Simulation summary

[DFT-r2SCAN] monoclinic LiTa4Os5 (101) (space group C2/m): surface energy = 2.85 J/m2
[DFT-r2SCAN] trigonal Ni3Ga3Pb (space group P-3m1): bulk modulus = 68 GPa
[DFT-r2SCAN] hexagonal YGaO3 (space group P63cm): density = 5.58 g/cm³, energy above competing phases = 38 meV/atom, cohesive energy = 6.09 eV/atom
[OFR2] rhombohedral Ni3ZnGa3Ge (space group R-3m): magnetic moment = 0.00 μB/atom
[r2SCAN+D4] beta-V2O5: exfoliation energy = 20.2 meV/Å²
[HSE06 (on a learned potential's structures, which DFT didn't relax again where its forces were small, with any size correction from that potential's own relaxations, and in HSE06's lattice)] Sr2SnO4 (space group Pbam), ion: Cu, by: interstitial, directions: 1: migration barrier for interstitial Cu along the easiest path, by HSE06 = 0.83 eV
[DFT-r2SCAN] Ni21Sn2B6 (space group Fm-3m): largest atomic moment = 0.63 μB, magnetisation = 0.06 T, size of the spin polarisation at Fermi level = 15 %, lead of parallel spins over the best other order = 24 meV per magnetic atom
[DFT-r2SCAN] hexagonal CaZnGe (0001) (space group P63/mmc): adsorption energy of whole NH3 in r2SCAN = -0.87 eV
[DFT-r2SCAN] cubic Sr5Rh6Ga6 (space group Im-3m): volume = 21.4 Å³/atom
[HSEsol] Mg3(SO4)2(SeO4) (space group I41/amd): formation energy = -1.85 eV/atom
[DFT-r2SCAN] orthorhombic HfGe (space group Pnma): resistivity times mean free path = 41.4 10⁻¹⁶ Ω m², resistivity times mean free path, along the best axis = 38.4 10⁻¹⁶ Ω m², resistivity times mean free path, along the worst axis = 45.5 10⁻¹⁶ Ω m², spin polarisation of the current, negative for the minority spin = 0.00 %
[DFT-r2SCAN] orthorhombic CaYPt (space group Pnma): bulk modulus = 61 GPa
[DFT-r2SCAN] monoclinic Sc2Zr2N3 (31-1) (space group C2/m): surface energy = 1.43 J/m2
[DFT-r2SCAN] eta-Ta2N3 (100): work function = 5.23 eV
[DFT-r2SCAN] orthorhombic CoGe (space group Pnma), no spin: volume = 12.8 Å³/atom
[DFT-r2SCAN] tetragonal Pt2NiAl (space group P4/mmm): density = 14.59 g/cm³, energy above competing phases = -31 meV/atom, cohesive energy = 5.61 eV/atom, states at Fermi level = 0.42 per eV per atom
[G0W0 from r2SCAN] hexagonal InS (space group P-6m2): calculated band gap by G0W0 = 1.76 eV [experiment: InS (orthorhombic, Pnnm): band gap 1.9 eV]
[DFT-r2SCAN] cubic La3NTe3 (space group I4132): magnetic moment = 0.00 μB/atom
[DFT-r2SCAN] orthorhombic ordered BaGe0.5Si1.5 (space group Pnma): magnetic moment = 0.00 μB/atom
[r2SCAN+rVV10] NaBi2 (space group P4/nmm): calculated band gap = 0.00 eV
[DFT-HSE06] tetragonal NiGe2O6 (space group P42/mnm): calculated band gap = 1.61 eV
[r2SCAN+U] tetragonal PbVO4 (space group I41/a): magnetic moment = 0.00 μB/atom
[DFT-r2SCAN] tetragonal SrSnN2 (space group P4/nmm): density = 5.85 g/cm³, cohesive energy = 4.06 eV/atom
[DFT-r2SCAN] orthorhombic Ir2Zn2Sb (012) (space group Pcca): work function = 4.34 eV
[r2SCAN+U] monoclinic Sr7Co16PdO32 (space group Pm): magnetic moment = 0.00 μB/atom
[r2SCAN+rVV10] orthorhombic Hg3Al6Ge2SiAs12 (space group I222): volume = 23.5 Å³/atom
[r2SCAN+rVV10] orthorhombic In2S3 (space group Cmc21): shear modulus = 16 GPa, Young's modulus = 42 GPa
[DFT-r2SCAN] Ba6Sr4V6O25 (space group P1): Young's modulus = 71 GPa
[DFT-HSE06] orthorhombic TlAgSe2 (space group Pna21): calculated band gap = 0.08 eV [experiment: TlAgSe2 (phase not stated): band gap 0.7 eV]
[an independent-particle absorption spectrum (r2SCAN, shifted to HSE06's gap)] orthorhombic SiC (space group Pnma), gap: HSE06, wavelength: 589, thickness: 500: calculated height of the onset of absorption above the band gap = 1.49 eV, refractive index at 589 nm = 2.57, birefringence at 589 nm = 0.062 [experiment: SiC (6-layer polytype, P63mc): size of the birefringence 0.043 (at 589 nm, Thibault's sodium-light value); SiC (wurtzite, P63mc): refractive index 2.654]
[DFT-r2SCAN] tetragonal SrRhAsF (space group P4/nmm): bulk modulus = 76 GPa
[DFT-r2SCAN] orthorhombic NiIrGe2 (space group Pmc21): magnetic moment = 0.00 μB/atom